Ba2ZrPbO6 (Fm-3m), -2% (111) biaxial strain by GGA-PBE -> energy relative to the unstrained cell 10.01 meV/atom, mean in-plane stress, positive in tension -5.148 GPa
NbTi3Si4 (Pmmm) by PET-OMat-S (machine-learned potential) -> volume 15.1 Å³/atom
In2GaAlN4 (P-42m) by MACE-MPA-0 (machine-learned potential) -> volume 13.3 Å³/atom
SnGeSSe, atomically thin sheet, biaxially strained in plane by +2% by LDA (remark: doubtful) -> electron affinity 4.03 eV
B1 niobium carbide by r²SCAN -> volume 11.4 Å³/atom; vs experimental value: volume 11.16 Å³/atom (diffraction)
Ta (tantalum) (Im-3m) by MS2 -> volume 17.6 Å³/atom; vs experimental value: volume 18.01 Å³/atom (diffraction)
TaSiGe2 (R3m) by GGA-PBEsol -> density of states within about 0.2 eV of the Fermi level 0.655 states/eV per atom, mean Fermi velocity 2.914 10⁵ m/s
Li2BiSbO6 (P4/m), 6 GPa by GGA-PBE -> volume 11.9 Å³/atom